Calculated properties

Crystal	Space group	System	Theory	Remark	Result	lab value
AlB2-type LuB2	P6/mmm	-1.5% biaxial strain in the (0001) plane, other dimensions held	DFT (PBEsol)	-	DOS within ~0.2 eV of EF 0.294 states/eV per atom; mean Fermi velocity ⟨vF⟩ 6.906 10⁵ m/s; strain energy Es 8.234 meV atom⁻¹; half-trace of the in-plane stress tensor (compression negative) -7.981 GPa	-
M'-type yttrium tantalate	-	-	DFT (PBEsol)	-	heat of formation -3.36 eV per atom	formation enthalpy -2067 kJ/mol (M' monoclinic, powder, 298 K, oxide melt solution calorimetry with literature oxide enthalpies)
iridium cobalt silicide (IrCoSi2)	P21	+0.5% biaxial strain in the (001) plane	DFT (PBEsol)	-	longest Co–neighbour distance in the first coordination sphere 2.882 angstrom; lattice strain Δd/d0 of the (001) planes -0.605 %	-
ordered Ba0.5Sr0.5TiO3	Fm-3m	-	DFT (PBEsol)	doubtful	directionally averaged hole effective mass (harmonic mean) 1.106 m0	-
zincblende magnesium telluride	-	-	HSE06+D3(BJ)	-	computed energy band gap 3.25 eV	band gap 3.4 eV (zincblende, direct, low temperature)
ordered Ga0.75Al0.25P0.25As0.75	Amm2	-	DFT (PBE)	-	conduction-band effective mass 0.05 m0	-
scandium ruthenium iron oxide (ScRuFe2O6)	R3	-	DFT (PBEsol)	-	DOS within ~0.2 eV of EF 0.393 states/eV per atom; spin polarization around the Fermi energy -69.40 %; highest spin magnetic moment among all atomic sites 3.506 μ_B	-
alpha′-CoFe	-	+3% uniaxial strain along [111]	WC	-	magnetic moment per atom 2.23 μ_B/atom	unstrained CoFe (Pm-3m): saturation moment per atom 2.4 μB (nearly complete atomic order)
GaSb4As5	Cm	-	DFT (PBEsol)	-	heat of formation 0.06 eV per atom	-
InGa2As2Sb	Imm2	+1% biaxial strain in the (001) plane	PET-OMat-S (machine-learned potential)	-	lowest optical-branch frequency at the BZ center (negative for an imaginary mode) 50.75 cm⁻¹	-
BaNi2Nb2O9	Cmc21	-	PBE+U	-	magnetic moment per atom 0.14 μ_B/atom	-
erbium zirconium carbide (ErZrC4)	Pmmm	-	DFT (PBEsol)	-	DOS within ~0.2 eV of EF 0.882 states/eV per atom; spin polarization around the Fermi energy -77.26 %; highest spin magnetic moment among all atomic sites 2.358 μ_B	-